{"formula": "ordered Ge₀.₈₇₅Si₀.₁₂₅", "sg": "R3", "xc": "r²SCAN", "density of states N(E) averaged over approximately E_F ± 0.4 eV [states/eV per atom]": 0.138}
{"formula": "graphite (C)", "sg": "P6₃/mmc", "case": "2D form, 5 layers", "xc": "LDA", "remark": "doubtful: differences from other cells or methods may come from unequal k-meshes, smearings or other settings", "cleavage energy E_cl [J m-2]": 0.22}
{"formula": "Ti3Mo4", "sg": "C2/m", "xc": "GGA-PBE", "mean atomic volume [Å^3/atom]": 15.9}
{"formula": "FeSe", "sg": "P4/nmm", "case": "sheet, 1 layer", "xc": "LDA", "remark": "doubtful", "work function [eV]": 4.37, "measured": "FeSe (P4/nmm): work function 5.05 eV (on the (001) face, by laser photoemission, on a cleaved crystal)"}
{"formula": "ordered In₀.₇₅Ga₀.₂₅P", "sg": "Cm", "case": "(010)-oriented surface, 8.2 Å film", "xc": "r2SCAN+rVV10", "remark": "doubtful: it includes the strain energy of another functional's geometry", "γ_surf [J m-2]": 0.83}
{"formula": "C1 N1 Nb2", "sg": "Pmmn", "case": "(010)-oriented surface, 4.4 Å film", "xc": "r2SCAN+rVV10", "remark": "doubtful", "density of states N(E) averaged over approximately E_F ± 0.2 eV [states/eV per atom]": 0.652}
{"formula": "rock-salt TiC", "sg": "Fm-3m", "xc": "WC", "density of states N(E) averaged over approximately E_F ± 0.2 eV [states/eV per atom]": 0.151, "avg. Fermi velocity v_F [10⁵ m/s]": 5.607}
{"formula": "Li5 O6 Re1", "sg": "C2/m", "xc": "GGA-PBEsol", "calculated density [g/cm³]": 5.127, "average nearest-neighbor distance ⟨d_NN⟩ [Å]": 1.957, "cell parameter a [Å]": 5.030, "unit cell dimension b [Å]": 8.684, "cell length c [Å]": 5.000, "β angle of the conventional unit cell [degrees]": 109.9, "measured": "a = 5.043, b = 8.706, c = 5.007 Å (10 K, neutron powder diffraction, on the paper's own axes)"}
{"formula": "As1 Ga1 In1 Sb1", "sg": "R3m", "case": "v_In⁰ center, 28-atom cell, from the pure elements", "xc": "GGA-PBE", "remark": "doubtful", "energy of formation [eV]": 2.97}
{"formula": "ordered Ge₀.₅Si₀.₅O₂", "sg": "P4̄2₁m", "case": "Sn_Ge center, 1 in 4", "xc": "GGA-PBE", "substitution energy E_sub [eV]": 0.84}
{"formula": "Ag4 Gd3 Li1", "sg": "Im3̄m", "xc": "GGA-PBEsol", "electron spin polarization in an energy window around E_F [%]": -47.49, "largest atomic spin magnetic moment [μB]": 6.895}
{"formula": "Al4 Ni3", "sg": "C2/m", "case": "(001)-oriented surface, 9.1 Å film", "xc": "AM05", "remark": "doubtful: it includes the strain energy of another functional's geometry", "γ_surf [J m-2]": 1.74}